{"formula": "Ti3As4", "sg": "I-43d", "xc": "r2SCAN", "lowest optical-branch frequency at the BZ center (negative for an imaginary mode) [cm-1]": 59.62}
{"formula": "AgAlSe2", "sg": "P3m1", "case": "+1.5% uniaxial strain along [1-100]", "xc": "CHGNet 0.3.0 (machine-learned potential)", "remark": "doubtful: this method may have relaxed the cell to another structure than the given one", "lowest optical-branch frequency at the BZ center (negative for an imaginary mode) [cm-1]": 56.61}
{"formula": "Cd2InPN4", "sg": "Pmn2_1", "case": "same cell size and shape as Mg2InPN4", "xc": "r2SCAN+D4", "lowest optical-branch frequency at the BZ center (negative for an imaginary mode) [cm-1]": 60.23}
{"formula": "LaPtSb", "sg": "P3m1", "xc": "r2SCAN", "lowest optical-branch frequency at the BZ center (negative for an imaginary mode) [cm-1]": 48.22}
{"formula": "Sc9Hf2Zr", "sg": "Immm", "xc": "PBEsol", "lowest optical-branch frequency at the BZ center (negative for an imaginary mode) [cm-1]": 76.05}
{"formula": "Ge7Si", "sg": "Cm", "case": "+4.5% shear strain between [100] and [010]", "xc": "PBEsol", "lowest optical-branch frequency at the BZ center (negative for an imaginary mode) [cm-1]": 58.28}
{"formula": "MoNAs", "sg": "Cmc2_1", "xc": "PBEsol", "lowest optical-branch frequency at the BZ center (negative for an imaginary mode) [cm-1]": 143.8}
{"formula": "tetradymite-type Sb2SeTe2", "sg": "R-3m", "xc": "rVV10", "lowest optical-branch frequency at the BZ center (negative for an imaginary mode) [cm-1]": 42.77}
{"formula": "C2ClNO", "sg": "P-1", "xc": "HSE06+D3(BJ)", "lowest optical-branch frequency at the BZ center (negative for an imaginary mode) [cm-1]": 48.02}
{"formula": "CuRh4Ti5", "sg": "P4/mmm", "xc": "PET-OMat-S (machine-learned potential)", "lowest optical-branch frequency at the BZ center (negative for an imaginary mode) [cm-1]": 55.15}
{"formula": "TiSiO4", "sg": "Pnc2", "xc": "PBEsol", "lowest optical-branch frequency at the BZ center (negative for an imaginary mode) [cm-1]": 176.7, "average ε∞": 5.641, "lattice thermal conductivity at 300 K, averaged over x, y and z [W/(m·K)]": 10.57, "average κL at 300 K (isotopically pure) [W/(m·K)]": 10.63, "static refractive index n(0) averaged over directions": 2.375}
{"formula": "CdBe7S5Se3", "sg": "P3m1", "case": "biaxially strained by +1% in the (0001) plane", "xc": "r2SCAN", "lowest optical-branch frequency at the BZ center (negative for an imaginary mode) [cm-1]": 38.65, "average ε∞": 5.284, "static refractive index n(0) averaged over directions": 2.299, "extraordinary minus ordinary refractive index": 0.039}
{"formula": "CaBiS2Cl", "sg": "C2/m", "xc": "PBEsol", "lowest optical-branch frequency at the BZ center (negative for an imaginary mode) [cm-1]": 35.47, "average ε∞": 6.068, "static refractive index n(0) averaged over directions": 2.463}
{"formula": "BaBi2O6", "sg": "P-31m", "xc": "r2SCAN", "lowest optical-branch frequency at the BZ center (negative for an imaginary mode) [cm-1]": 85.98, "lattice thermal conductivity at 300 K, averaged over x, y and z [W/(m·K)]": 4.352, "phonon thermal conductivity κph in the plane normal to c at 300 K [W/(m·K)]": 5.112, "lattice contribution to the c-axis thermal conductivity at 300 K [W/(m·K)]": 2.832, "average κL at 300 K (isotopically pure) [W/(m·K)]": 4.359}
{"formula": "Pb2Ti3O8", "sg": "C2/m", "case": "biaxially strained by +0.5% in the (010) plane", "xc": "PBEsol", "lowest optical-branch frequency at the BZ center (negative for an imaginary mode) [cm-1]": 72.86, "average ε∞": 6.332, "static refractive index n(0) averaged over directions": 2.516}
{"formula": "BaSr3Ni4Si4", "sg": "I4mm", "case": "P = 3 GPa", "xc": "PET-MAD-S 1.6 (machine-learned potential)", "lowest optical-branch frequency at the BZ center (negative for an imaginary mode) [cm-1]": 91.70}
{"formula": "TiPt4Al", "sg": "Cmmm", "case": "biaxially strained by +1% in the (001) plane", "xc": "PBEsol", "lowest optical-branch frequency at the BZ center (negative for an imaginary mode) [cm-1]": 60.23}
{"formula": "CaAg2Ge2", "sg": "I4/mmm", "xc": "WC", "lowest optical-branch frequency at the BZ center (negative for an imaginary mode) [cm-1]": 66.53}
{"formula": "kesterite Ag2ZnSiS4", "case": "-0.8% axial strain in the [110] direction", "xc": "r2SCAN", "lowest optical-branch frequency at the BZ center (negative for an imaginary mode) [cm-1]": 31.35}
{"formula": "PdNiGe2Si2", "sg": "R-3m", "xc": "r2SCAN", "lowest optical-branch frequency at the BZ center (negative for an imaginary mode) [cm-1]": 56.29}
{"formula": "LiNi2P2", "sg": "I4/mmm", "case": "biaxially strained by +3% in the (001) plane", "xc": "PBEsol", "lowest optical-branch frequency at the BZ center (negative for an imaginary mode) [cm-1]": 134.4}
{"formula": "MgTa2O6", "sg": "Imm2", "xc": "PBEsol", "lowest optical-branch frequency at the BZ center (negative for an imaginary mode) [cm-1]": 91.81, "average ε∞": 5.270, "static refractive index n(0) averaged over directions": 2.296, "lab value": "MgTa2O6 (P42/mnm): refractive index = 2.07 (in the basal plane, direct focusing in a polarizing microscope)"}
{"formula": "WSe3", "sg": "Im-3", "xc": "r2SCAN", "lowest optical-branch frequency at the BZ center (negative for an imaginary mode) [cm-1]": 76.07}
{"formula": "Ba4N2BrI", "sg": "R-3m", "xc": "PBEsol", "lowest optical-branch frequency at the BZ center (negative for an imaginary mode) [cm-1]": 27.40}
{"formula": "potassium hexafluoroantimonate (KSbF6)", "sg": "Fm-3m", "xc": "PET-MAD-S 1.6 (machine-learned potential)", "lowest optical-branch frequency at the BZ center (negative for an imaginary mode) [cm-1]": 10.82}
{"formula": "OsPdSb", "sg": "F-43m", "xc": "r2SCAN", "lowest optical-branch frequency at the BZ center (negative for an imaginary mode) [cm-1]": 167.6}
{"formula": "BePbSn2Te4", "sg": "P2/m", "xc": "r2SCAN", "lowest optical-branch frequency at the BZ center (negative for an imaginary mode) [cm-1]": -262.2}
{"formula": "Bi3AsO4F4", "sg": "P1", "xc": "HSE06+D3(BJ)", "lowest optical-branch frequency at the BZ center (negative for an imaginary mode) [cm-1]": 56.29}
{"formula": "Sr2HfSnO6", "sg": "C2/m", "xc": "r2SCAN", "lowest optical-branch frequency at the BZ center (negative for an imaginary mode) [cm-1]": 65.32, "average ε∞": 3.931, "static refractive index n(0) averaged over directions": 1.983}
{"formula": "Ti2W", "sg": "I4/mmm", "case": "biaxially strained by -1.5% in the (001) plane", "xc": "PBEsol", "lowest optical-branch frequency at the BZ center (negative for an imaginary mode) [cm-1]": 179.6}
{"formula": "K2CoF2Br2", "sg": "C2/m", "case": "biaxially strained by +1% in the (001) plane", "xc": "r2SCAN", "lowest optical-branch frequency at the BZ center (negative for an imaginary mode) [cm-1]": 67.69}
{"formula": "tetragonal KN3", "sg": "I4/mcm", "xc": "r2SCAN", "lowest optical-branch frequency at the BZ center (negative for an imaginary mode) [cm-1]": 103.2, "average ε∞": 2.480, "static refractive index n(0) averaged over directions": 1.575, "extraordinary minus ordinary refractive index": -0.222, "lab value": "electronic permittivity = 2.3, size of the birefringence = 0.14 (at 589 nm, approximate value)"}